First-principles data

DFT (r2SCAN) predicts that Zn₃S₂Se [P4̄m2] has an average volume per atom of 20.6 Å³/atom.

SCAN predicts that HfZr₂TiN₂ [Amm2] has an average volume per atom of 14.9 Å³/atom.

HISS predicts that PdFe₈Pt₃ [P2/m] (remark: doubtful: the cell isn't fully relaxed) has an average volume per atom of 14.3 Å³/atom.

SevenNet-l3i5+D3(BJ) (machine-learned potential) predicts that AgAlZr₂O₆ [Pmm2] has an average volume per atom of 13.5 Å³/atom.

AM05 gives RuAl₂ [I4/mmm] (under biaxial strain of +1.5% in the (100) plane) an average volume per atom of 13.9 Å³/atom.

DFT (r2SCAN) predicts that Ti4CoNiAl5 [Pm] (-2% biaxial strain in the (010) plane) has an average volume per atom of 14.9 Å³/atom.

DFT (r2SCAN) predicts that Cd₃ZnS₃Te [P3m1] (uniaxial [112̄0] strain of +2%) has an average volume per atom of 26.3 Å³/atom.

DFT (PBEsol) predicts that TaPd₃Si₅ [Imm2] has an average volume per atom of 16.4 Å³/atom.

MACE-MPA-0 (machine-learned potential) predicts that ZrAu₃ [Pmmn] (under biaxial strain of -1.5% in the (010) plane) has an average volume per atom of 18.6 Å³/atom.

DFT (PBEsol) gives In₃Ga₂BP₆ [P3m1] an average volume per atom of 21.3 Å³/atom.

DFT (r2SCAN) predicts that Ba₂Li₆In [P3̄m1] (uniaxial [0001] strain of +1.5%) has an average volume per atom of 29.5 Å³/atom.

MS-B86bl gives Hf₂ZrMo₃N₆ [P6̄2m] an average volume per atom of 11.0 Å³/atom.

DFT (r2SCAN) predicts that CuAl₈ [I4/mmm] has an average volume per atom of 15.4 Å³/atom.

DFT (r2SCAN) predicts that MoGa₂ [P6₂22] (under biaxial strain of -1.5% in the (0001) plane) has an average volume per atom of 17.4 Å³/atom.

PET-OMAD-S (machine-learned potential) gives SnPb4S2Te3 [I4mm] (+1.6% biaxial strain in the (001) plane) an average volume per atom of 31.0 Å³/atom.

PET-OMat-S (machine-learned potential) predicts that tin selenide [I4/m] (under biaxial strain of -0.8% in the (001) plane) has an average volume per atom of 35.3 Å³/atom. Experiment gives unstrained SnSe (Fm-3m) a volume of 27.27 Å³/atom (diffraction).

DFT (r2SCAN) gives C15 HfW2 [Fd-3m] an average volume per atom of 18.2 Å³/atom. Measurements on it find a volume of 18.23 Å³/atom (diffraction).

DFT (PBEsol) predicts that Ba₂SrY₃Ag₃Sn₃ [Imm2] has an average volume per atom of 28.2 Å³/atom.

OFR2 gives zinc selenide [P6₃/mmc] an average volume per atom of 18.6 Å³/atom. Experimentally, ZnSe (F-43m) has a volume of 22.55 Å³/atom (diffraction).

DFT (r2SCAN) predicts that WPt₅ [Amm2] has an average volume per atom of 15.4 Å³/atom.

r2SCAN+D3(BJ) predicts that SeO2 [Pmc21] (-1.5% biaxial strain in the (100) plane) has an average volume per atom of 13.6 Å³/atom. As measured, unstrained SeO2 (P42/mbc) has a volume of 14.58 Å³/atom (139 K, diffraction).

DFT (r2SCAN) predicts that TiWMn [I4mm] (under biaxial strain of -1% in the (110) plane) has an average volume per atom of 13.9 Å³/atom.

DFT (PBEsol) predicts that Cs₂Cu₂ZrTe₄ [C222] has an average volume per atom of 32.2 Å³/atom.

SevenNet-l3i5 (machine-learned potential) gives anatase-type tin dioxide an average volume per atom of 14.2 Å³/atom. Measurements on SnO2 (P42/mnm) find a volume of 11.91 Å³/atom (diffraction).